brucite magnesium dihydroxide by vdW-DF-cx -> volume 8 Å^3/atom [experiment: volume = 8.15 Å³/atom (diffraction)]